DFT results

## ordered AgGa0.5Al1.5 (P63/mmc, hexagonal)
r2SCAN meta-GGA results
ε″ (interband, 3 eV): 13
ε″ (interband, 5 eV): 2.5

## titanium trisulfide (P21/m, monoclinic)
HSE06 hybrid DFT results
calculated E_g: 1.08 eV
lab value: optical gap = 1.07 eV (at an unstated temperature, from the photocurrent's spectrum, on interconnected ribbons)

## NbCo2Ni (P4/mmm, tetragonal)
r2SCAN meta-GGA results
bulk modulus K: 234 GPa

## Mn(N2H5)Cl3·2H2O (P21/c, monoclinic)
r²SCAN+U+rVV10 results
m_e*: 0.62 m_e

## CaLa2As2 (P4/mbm, tetragonal)
r²SCAN+rVV10 results
reflectivity for light of wavelength 450 nm: 36 %
reflectivity for light of wavelength 550 nm: 33 %
reflectivity for light of wavelength 633 nm: 34 %
reflectivity for light of wavelength 650 nm: 35 %

## LaMg4Pt2 (P42/mnm, tetragonal)
r2SCAN meta-GGA results
plasma energy ħω_p: 4.21 eV
RMS Fermi velocity: 5.43 ×10⁵ m/s
resistivity–mean free path product (ρλ): 16.0 ×10⁻¹⁶ Ω m²
minimum plasma frequency: 3.91 eV
max. plasma freq.: 4.76 eV
figure of merit ρλ along the optimal transport axis: 12.4 ×10⁻¹⁶ Ω m²

## HfTa3Si2 (Fmm2, orthorhombic)
r2SCAN meta-GGA results
modulus of rigidity (G): 130 GPa
elastic modulus (E): 323 GPa
negative ratio of transverse to axial strain: 0.24
calculated density: 13 g/cm3
inverse volume compressibility: 206 GPa
elastic anisotropy index Aᵁ: 0.19

## Pd8GaGe2 (C2/m, monoclinic)
r2SCAN meta-GGA results
elastic constant C44: 43.4 GPa
elastic constant C55: 25.6 GPa
elastic constant C66: 38.6 GPa
elastic constant C15: -14.5 GPa
elastic constant C25: 11.4 GPa
elastic constant C35: 4.0 GPa

## MgMnMo2N4 (P2/c, monoclinic)
r2SCAN meta-GGA results
ratio of bulk modulus to shear modulus: 1.69
longitudinal elastic wave velocity (v_l): 8.17 km/s
shear sound velocity: 4.70 km/s
average speed of sound: 5.22 km/s
T_D: 723 K
κ_min: 2.1 W/mK

## Pd2TaAl (P4/mmm)
r2SCAN meta-GGA results
Re(ε) at 633 nm: -6.7
ε″(633 nm): 13

## Bi2InO4Cl (P4/mmm)
r2SCAN meta-GGA results
n-type DOS effective mass: 0.29 m_e
electron effective density of states (Nc) at 300 K: 3.9e+18 cm⁻³
energy difference between the first and second conduction bands: 1.77 eV
effective mass (holes): 1.0 m_e
m_dh*: 1.8 m_e
effective density of states at the valence band edge at 300 K: 6.2e+19 cm⁻³

## K2NaTiF6 (Immm, orthorhombic)
r²SCAN+U results
K 3p PDOS per atom integrated over occupied states: 6.0
centroid of the occupied K 3p PDOS (E_VBM = 0): -14.28 eV
Ti 3d PDOS per atom integrated over occupied states: 2.0
centroid of the occupied Ti 3d PDOS (E_VBM = 0): -3.86 eV
F 2p PDOS per atom integrated over occupied states: 5.7
centroid of the occupied F 2p PDOS (E_VBM = 0): -5.77 eV

## Pd2SnP (Pnma)
r2SCAN meta-GGA results
minimum palladium–phosphorus bond distance d_min: 2.37 angstrom
minimum palladium–tin bond distance d_min: 2.65 angstrom

## Cs3Rb2NpS6 (C2/m, monoclinic)
r²SCAN+rVV10 results
formation energy from the elements: -1.32 eV atom⁻¹

## BiSb3Te6 (Cm), 121Sb Mössbauer spectrum
r²SCAN+rVV10 results
site-averaged isomer shift δ_IS (rel. to InSb): -6.13 mm/s

## KDy(C2O4)(SO4)·H2O (P21/c)
r²SCAN+rVV10 results
minimum hydrogen–oxygen bond distance d_min: 0.97 angstrom
minimum carbon–oxygen bond distance d_min: 1.25 angstrom
minimum sulfur–oxygen bond distance d_min: 1.47 angstrom
minimum dysprosium–oxygen bond distance d_min: 2.28 angstrom
minimum potassium–oxygen bond distance d_min: 2.72 angstrom

## Ac2PaPuN6 (P21/c, monoclinic)
r2SCAN meta-GGA results
formation energy from the elements: -1.46 eV atom⁻¹

## HfTiTa14 (Cmmm)
r2SCAN meta-GGA results
formation energy from the elements: 0.05 eV atom⁻¹

## TlFeCl5 (P-1, triclinic)
r²SCAN+U+rVV10 results
m_e*: 3.20 m_e

## Sr3Pt2Sn4 (C2/m, monoclinic)
r2SCAN meta-GGA results
Fermi-level density of states: 0.25 per eV per atom

## SrNi3(CO3)4 (R32, rhombohedral)
r²SCAN+U results
ratio of bulk modulus to shear modulus: 2.98
longitudinal elastic wave velocity (v_l): 6.62 km/s
shear sound velocity: 3.18 km/s
average speed of sound: 3.58 km/s
T_D: 490 K
κ_min: 1.5 W/mK

## ZnAlF5·2H2O (Imma, orthorhombic)
r2SCAN meta-GGA results
modulus of rigidity (G): 37.7 GPa
elastic modulus (E): 96.9 GPa
negative ratio of transverse to axial strain: 0.28
calculated density: 3.08 g/cm3
inverse volume compressibility: 71.7 GPa
elastic anisotropy index Aᵁ: 0.52

## La5Sn3O (P63/mcm, hexagonal)
r2SCAN meta-GGA results
interband ε_2 averaged over 800–2500 nm: 21

## Tb2ReB6 (Pbam, orthorhombic)
r2SCAN meta-GGA results
ρλ product along the least favorable axis: 111 ×10⁻¹⁶ Ω m²